CaHfO<sub>2</sub>(OH)<sub>2</sub> [Pnc2], treated as non-magnetic | r²SCAN+rVV10 | enthalpy of formation: -2.69 eV atom⁻¹
HfNbOsB [Amm2] | r2SCAN | enthalpy of formation: -0.71 eV atom⁻¹
Sc<sub>2</sub>Ti<sub>2</sub>B<sub>5</sub>C [Cmcm] | r2SCAN | net magnetic moment μ: 0.00 μB per atom
RbMn<sub>3</sub>CrO<sub>8</sub> [R-3m] | r²SCAN+rVV10 | bulk elastic modulus: 61 GPa
CsMo<sub>3</sub>S<sub>3</sub> [P6<sub>3</sub>/m] | r2SCAN | mean atomic volume: 24.3 Å³ per atom
K3VS4 [Cmc21] | HSE06 | theoretical direct gap E<sub>g</sub>^dir: 2.54 eV
IrSI [F-43m] | r²SCAN+D3 | enthalpy of formation: -0.29 eV atom⁻¹
K<sub>2</sub>Sn(NH<sub>2</sub>)<sub>6</sub> [R-3] | AFQMC on cohesion (against r²SCAN) | change in cohesive energy on going from DFT to auxiliary-field QMC: 0.03 eV atom⁻¹
LiMnSb [P4/nmm] | r2SCAN | maximum local moment m<sub>max</sub>: 4.24 Bohr magnetons | magnetic polarization J: 0.00 T | min(E<sub>non</sub>-FM) − E<sub>FM</sub>: -294 meV per magnetic atom
Al2Nb6O11 [P-3m1] | PBE | density: 5.77 g/cm^3 | signed distance to the hull of all other phases (positive above): -37 meV/atom | cohesion energy: 6.85 eV atom⁻¹
AlSiO(OH)5 [P1] | r²SCAN+rVV10 | enthalpy of formation: -1.90 eV atom⁻¹
KPdRhF<sub>6</sub> [Pmmm] | HSE06 | theoretical electronic band gap: 1.99 eV
Ba2GaNbO6 [Fm-3m] | r2SCAN | mean atomic volume: 13.1 Å³ per atom
CoBeB [Ima2] | r2SCAN | mean atomic volume: 7.6 Å³ per atom
VFeSb [P6<sub>3</sub>/mmc] | PBEsol (remark: the magnetic order is undecided) | net magnetic moment μ: 0.00 μB per atom
GeSi2O6 [Fdd2] | r2SCAN | density: 2.74 g/cm^3 | signed distance to the hull of all other phases (positive above): 36 meV/atom | cohesion energy: 5.95 eV atom⁻¹
PrZn<sub>3</sub>P<sub>3</sub> [P6<sub>3</sub>/mmc] | PBE | mean atomic volume: 20.5 Å³ per atom; vs measured: volume = 20.11 Å³/atom (diffraction)
manganese selenide [P6<sub>3</sub>/mmc] | PBE | mean atomic volume: 19.3 Å³ per atom; vs measured: MnSe (P63mc): volume = 24.70 Å³/atom (diffraction)
CuCrO2 [R-3m] | PBE | mean atomic volume: 11.0 Å³ per atom; vs measured: volume = 10.91 Å³/atom (diffraction)
Cu2CoS2 [I-4m2] | r²SCAN+rVV10 | maximum local moment m<sub>max</sub>: 2.12 Bohr magnetons | magnetic polarization J: 0.00 T | min(E<sub>non</sub>-FM) − E<sub>FM</sub>: -59 meV per magnetic atom
Hf<sub>4</sub>CoNi [I422] | r2SCAN | enthalpy of formation: -0.26 eV atom⁻¹
MgHgMoO4 [F-43m] | r2SCAN | mean atomic volume: 22.4 Å³ per atom
CaAuF<sub>7</sub> [Imma] | r2SCAN | density: 3.90 g/cm^3 | signed distance to the hull of all other phases (positive above): 12 meV/atom | cohesion energy: 3.36 eV atom⁻¹
orthorhombic MnNiSi | r²SCAN+rVV10 | mean atomic volume: 11.9 Å³ per atom
NaAsS2 [P21/c] | r2SCAN | exothermicity of the O<sub>2</sub> uptake reaction: 4.45 eV per molecule | first-step O<sub>2</sub> uptake by mass: 19.7 %
Fe<sub>3</sub>TiO<sub>6</sub> [P1] | r²SCAN+U | enthalpy of formation: -2.13 eV atom⁻¹
strontium hexafluorosilicate [Cmc2<sub>1</sub>], start: r²SCAN | G0W0@r²SCAN | smallest direct quasiparticle gap from G0W0 on top of r2SCAN: 12.81 eV | r2SCAN-based G0W0 direct–fundamental gap difference: 0.00 eV
CaAuBi [P6<sub>3</sub>mc] | r2SCAN | enthalpy of formation: -0.78 eV atom⁻¹
Cu<sub>5</sub>O<sub>2</sub>(SeO<sub>3</sub>)<sub>2</sub>Cl<sub>2</sub> [P-1] | r2SCAN | enthalpy of formation: -0.79 eV atom⁻¹
LiRhPb [Pnma] | r2SCAN | density: 10.12 g/cm^3 | cohesion energy: 3.56 eV atom⁻¹ | DOS at E<sub>F</sub>: 0.48 per eV per atom
La<sub>8</sub>I<sub>7</sub> [P-6m2] | r²SCAN+rVV10 | theoretical electronic band gap: 0.00 eV
Ca<sub>2</sub>As [I4/mmm], start: HSE06 | GW (G0W0@HSE06) | theoretical electronic band gap: 0.85 eV